lanthanum aluminum germanide (LaAlGe) (space group I4<sub>1</sub>md) | TPSS (remark: doubtful) | DOS within ~0.2 eV of E<sub>F</sub>: 0.198 states/eV per atom
ScGe<sub>3</sub>B<sub>3</sub> (space group R3m) | PBEsol | DOS within ~0.2 eV of E<sub>F</sub>: 0.486 states/eV per atom
beta-manganese dioxide (space group P4<sub>2</sub>/mnm) | revPBE | DOS within ~0.2 eV of E<sub>F</sub>: 0.166 states/eV per atom | maximum spin magnetic moment on a single atom: 2.480 μ_B [expt.: ordered moment = 2.34 μB (for Mn)]
L12 NbRh<sub>3</sub> | PBE | DOS within ~0.2 eV of E<sub>F</sub>: 0.601 states/eV per atom | Fermi-surface average of v<sub>F</sub>: 4.982 10⁵ m/s | G<sub>VRH</sub>: 150.4 GPa | Young's modulus E in the Hill approximation: 376.5 GPa | elastic stiffness constant C<sub>11</sub>: 402.2 GPa | elastic stiffness constant C<sub>12</sub>: 178.2 GPa